In experiments on CrB (Cmcm), a = 2.967, b = 7.868, c = 2.931 Å (Guinier-Hägg X-ray diffraction, on the paper's own axes). According to RPBE, orthorhombic chromium monoboride has an a of 2.944 Å, a unit-cell edge length b of 7.880 Å and a length of lattice vector c of 2.931 Å.
According to LAK, K3Mo10O30 (C2/m) has an a of 18.374 Å, a unit-cell edge length b of 7.554 Å, a length of lattice vector c of 9.994 Å and a lattice angle β of 118.25 °.